Calculated properties

At the DFT-PBE level, Ca3Cu2O4Cl2 (I4/mmm) (+2.4% uniaxial strain along [001], other dimensions held) shows a DOS near EF (about ±0.4 eV) of 0.147 states/eV per atom, an elastic strain energy of 0.191 meV/atom and a stress along the uniaxial loading direction (positive for tension) of 0.410 GPa.

At the PW91 level, Cd2STe (P3m1) shows a V/N of 30.7 A^3/atom.

According to DFT-PBEsol, a sheet of MoReS4 (+2.4% biaxial strain in its plane) has a workfunction of 4.45 eV.

According to PBE+U, Mg7Dy10Eu3Fe4 (R3m) has an E_form of 0.07 eV per atom.

According to DFT-PBEsol, WC-type NbN (P-6m2) has a compression modulus of 339 GPa. Experiment gives NbN (hexagonal epsilon-NbN, P63/mmc) a bulk modulus of 373.3 GPa (ceramic, 300 K, ultrasonic interferometry).

According to DFT-PBEsol, GaAl3P3As (Cm) has a cell parameter a of 12.93 Å, a unit-cell parameter b of 3.900 Å, a lattice parameter c of 6.755 Å, a volumetric mass density of 3.153 g/cm³, a mean NN distance of 2.374 Å and a conventional unit cell angle β of 100.0 degrees.

At the GW (G₀W₀@PBE) level, Cu2InAlO4 (P-3m1) (on the lattice of Cu2GaAlO4) shows a calculated bandgap energy of 2.00 eV.

At the DFT (r2SCAN) level, Al3As2Sb (P3m1) (+1% biaxial strain in the (0001) plane) shows a perpendicular strain ε⊥ along the (0001) normal of -0.419 %.

According to DFT (LDA), HgSnS2 (P4mm) has a calculated bandgap energy of 0.00 eV.

According to DFT-PBE, Hf2ZrCrN4 (Pmm2) has a net magnetic moment μ of 0.31 Bohr magnetons per atom.

According to DFT (LDA), MgZn4S5 (R3m) (at 4 GPa) has a calculated Eg^dir of 2.392 eV.

According to DFT-PBEsol, TaTiC2 (P4/mmm) (at 10 GPa) has a DOS near EF (about ±0.2 eV) of 0.285 states/eV per atom and an average Fermi velocity of 7.135 10⁵ m/s.

According to DFT-PBEsol, TiVMo2N4 (P-6m2) (+0.75% shear strain between [11-20] and [0001]) has a mean NN distance of 2.105 Å, a distance from titanium to the closest atom in its first coordination shell of 2.144 Å and a maximum first-shell bond length around titanium of 2.161 Å.

At the DFT-PBEsol level, CaMg2Sb2 (P-3m1) shows a stiffness matrix element C33 of 69.13 GPa, a stiffness matrix element C44 of 29.68 GPa, a Poisson's ratio (Hill) of 0.235, an aggregate compressional wave velocity VP of 4.475 km s⁻¹, a polycrystalline transverse sound velocity of 2.633 km s⁻¹ and an elastic-constant Debye temperature TD of 286.6 K. Experiment gives it a longitudinal speed of sound of 4.33 km/s (polycrystal) and a transverse speed of sound of 2.716 km/s (polycrystal).

According to DFT-PBE, a sheet of HfZrSe2Te2 has a cell parameter a of 3.829 Å, a unit-cell parameter b of 6.732 Å, a mean NN distance of 2.764 Å, a thickness excluding van der Waals radii of 3.743 Å, a distance from tellurium to the closest atom in its first coordination shell of 2.905 Å and a maximum first-shell bond length around tellurium of 2.911 Å.

At the PET-OMat-S (machine-learned potential) level, ZrVN2 (P-6m2) shows a Voigt–Reuss–Hill shear modulus of 113.9 GPa, a Young's modulus (Voigt–Reuss–Hill average) of 296.6 GPa, a stiffness matrix element C11 of 426.8 GPa, a stiffness matrix element C12 of 139.6 GPa, a stiffness matrix element C13 of 154.1 GPa and a stiffness matrix element C33 of 514.4 GPa.

According to DFT-PBEsol, TiSi2O6 (C222) has an E_form of -2.90 eV per atom.

According to PET-MAD-S 1.6 (machine-learned potential), TaNbCN (P3m1) (+0.75% uniaxial strain along [0001]) has a V/N of 13.6 A^3/atom.

At the DFT (r2SCAN) level, Sc2InAlO6 (R3) (remark: without LO-TO splitting) shows a highest optical phonon frequency at Γ of 662 cm^-1.

At the PBE+U level, Ca3Os2MnO9 (Cmcm) shows a cell parameter a of 5.711 Å, a unit-cell parameter b of 9.686 Å and a lattice parameter c of 13.69 Å.

At the PBE+D3(BJ) level, HfSSe (P3m1) (+3% shear strain between [1-100] and [11-20]) shows an elastic strain energy of 3.437 meV/atom and a τ of 1.603 GPa.

According to DFT (r2SCAN), GeC2O6 (C222) (remark: doubtful) has a harmonic average of the effective mass of holes over crystal directions of 2.342 m₀.

According to DFT-PBEsol, Sn5Zn2O7 (C2/m) has a volumetric mass density of 6.169 g/cm³, a mean NN distance of 2.096 Å, a cell parameter a of 14.57 Å, a unit-cell parameter b of 4.754 Å, a lattice parameter c of 7.388 Å and a conventional unit cell angle β of 118.4 degrees.

According to PET-MAD-S 1.6+D3(BJ) (machine-learned potential), Y2Se2Te (I-4m2) has an E_form of -1.79 eV per atom.

At the DFT-PBE level, Cu2AlGaO4 (P-3m1) shows a volumetric mass density of 5.510 g/cm³, a mean NN distance of 1.902 Å, a cell parameter a of 2.951 Å, a lattice parameter c of 11.50 Å and an Al-site bond length averaged over the 6 nearest neighbours of 1.951 Å.

At the DFT (LDA) level, GeSi2N4 (R3m) (at 10 GPa) shows a change in cell volume of -3.132 %.

According to DFT (LDA), Mn3GeC (Pm-3m) has a DOS near EF (about ±0.2 eV) of 0.656 states/eV per atom, a degree of spin polarisation around EF of -36.81 % and a maximum local spin moment of 1.103 μ_B.

According to DFT (LDA), MgZnO2 (P-4m2) (+0.5% biaxial strain in the (001) plane) has a calculated bandgap energy of 2.12 eV. Experiment gives Mg0.5Zn0.5O (alloy) a band gap of 4.5 eV (film).

According to DFT (LDA), LiAlZr2O6 (P4/mmm) (remark: doubtful) has a DOS near EF (about ±0.2 eV) of 0.128 states/eV per atom.

At the DFT-PBE level, Ga4As3Sb (Pmm2) shows a V/N of 25.4 A^3/atom.

According to HSE06@PBE, Ag5Cl3Br2 (Immm) has a calculated Eg^dir of 2.233 eV.

At the DFT-PBE level, NiWMo2 (Cmm2) (+0.8% uniaxial strain along [100]) shows a DOS near EF (about ±0.2 eV) of 0.787 states/eV per atom, an average Fermi velocity of 4.604 10⁵ m/s, an elastic strain energy of 0.595 meV/atom and a stress along the uniaxial loading direction (positive for tension) of 1.564 GPa.